DFT results

CaCuN [P4$_{2}$/mmc, No. 131] by DFT-HSE06 → calculated minimum direct band gap 1.43 eV
In$_{2}$Ni$_{2}$O$_{7}$ [P$\bar{1}$, No. 2] by DFT-HSE06 → calculated minimum direct band gap 1.25 eV
AlBO3 [Pnma] by DFT-HSE06 → calculated minimum direct band gap 7.69 eV
trirutile O$_{6}$Ta$_{2}$Zn by DFT-HSE06 → calculated minimum direct band gap 4.51 eV, calculated band gap with SOC 4.51 eV, theoretical density 8.40 g/cc, formation energy with respect to competing phases 5 meV per atom; vs expt.: O6Ta2Zn (Pbcn): band gap = 4.36 eV
F$_{2}$Mg$_{5}$O$_{4}$ [P$\bar{3}$m1, No. 164] by DFT-HSE06 → calculated minimum direct band gap 6.67 eV
S$_{4}$Sc$_{2}$Sn [Pnma, No. 62] by DFT-HSE06 → calculated minimum direct band gap 2.04 eV, calculated band gap with SOC 2.03 eV
Li3Ti3Ta5Ir8Si8 [Amm2] by DFT-r2SCAN → calculated minimum direct band gap 1.10 eV
CuLaOTe [P2$_{1}$/m, No. 11] by DFT-r2SCAN → calculated minimum direct band gap 1.51 eV; vs expt.: CuLaOTe (P4/nmm): band gap = 2.31 eV (293 K, optical absorption edge)
half-Heusler HfPdSn by DFT-HSE06 → calculated minimum direct band gap 1.76 eV, calculated band gap with SOC 0.59 eV
Cs4SnTe2Se2 [Pnma] by DFT-HSE06 → calculated minimum direct band gap 2.48 eV, calculated band gap with SOC 2.29 eV
As$_{2}$Ga$_{2}$Li$_{8}$S$_{3}$ [P$\bar{3}$m1, No. 164] by DFT-HSE06 → calculated minimum direct band gap 1.77 eV, calculated band gap with SOC 1.71 eV
MgTe$_{2}$ [Pnnm, No. 58] by HSEsol → calculated minimum direct band gap 1.42 eV, calculated band gap with SOC 1.39 eV, theoretical density 5.26 g/cc, formation energy with respect to competing phases 47 meV per atom
B2SO6 [P21/c] by DFT-HSE06 → calculated minimum direct band gap 8.77 eV
CdO$_{3}$Ti [Pnma, No. 62] by DFT-HSE06 → calculated minimum direct band gap 3.73 eV; vs expt.: band gap = 2.8 eV (powder, diffuse reflectance)
MoO$_{6}$Te [P2$_{1}$/c, No. 14] by DFT-HSE06 → calculated minimum direct band gap 3.08 eV
Al$_{2}$O$_{9}$Te$_{2}$ [R$\bar{3}$c, No. 167] by DFT-r2SCAN → calculated minimum direct band gap 2.04 eV